First-principles data

1. MnFeCo (I4mm): DFT (PBEsol) net moment 1.97 μB/atom
2. L10 NiFe(110) surface, 5.2 Å thick film: WC net moment 1.74 μB/atom
3. L10 CoPt (P4/mmm), (110) surface, 9.4 Å film: DFT (PBE) net moment 1.15 μB/atom
4. Heusler Ni₂MnIn: DFT (PBE) net moment 1.03 μB/atom; vs expt.: saturation moment per atom 1.1 μB (powder, ground-state spontaneous magnetisation)
5. ReAg2Cl6 (R-3), sheet, 1 layer: DFT-LDA net moment 0.33 μB/atom
6. AgCrTe2 (R3m), (11-20) surface, 8.2 Å film: DFT (PBE) net moment 0.75 μB/atom
7. MoMn (Cmmm): DFT (PBEsol) net moment 0.65 μB/atom
8. CrNb₂CN₂(001) surface (Immm), 4.6 Å thick film: DFT (PBEsol) net moment 0.43 μB/atom